Simulation summary

DFT (r2SCAN) predicts that BiCsMgSeZn (space group C2221, no. 20) has a shear modulus G of 9 GPa and an elastic modulus (E) of 24 GPa.
a learned potential, at 300 K with vibrations, on a structure that the potential relaxed and DFT didn't predicts that LuMnCo2 (space group Fm-3m) has a volume at 300 K from a machine-learned potential including vibrational effects of 14.76 Å3/atom.
r²SCAN+rVV10 predicts that AuH3Rb (space group I4/mmm, no. 139) has a magnetization M of 0.00 Bohr magnetons per atom.
DFT (r2SCAN) predicts that LiPPd2 (space group Fm-3m, no. 225) has a magnetization M of 0.00 Bohr magnetons per atom.
anisotropic Eliashberg theory in r²SCAN predicts that N4Zr5 (space group Cmmm, no. 65) has a Tc within anisotropic Migdal-Eliashberg theory at the r2SCAN level of 15.9 K.
r²SCAN+U predicts that alpha-Cs2MoO4 (space group Pnma) has an average volume per atom of 23.2 Å3/atom. As measured, it has a volume of 23.15 Å³/atom (diffraction).
DFT (r2SCAN) predicts that B5ThY (space group P-1, no. 2) (nonmagnetic calculation) has a calculated Eg of 0.00 eV.
DFT (PBEsol) gives BaN2Ta (space group P4/nmm, no. 129) a formation energy of -1.10 eV atom⁻¹.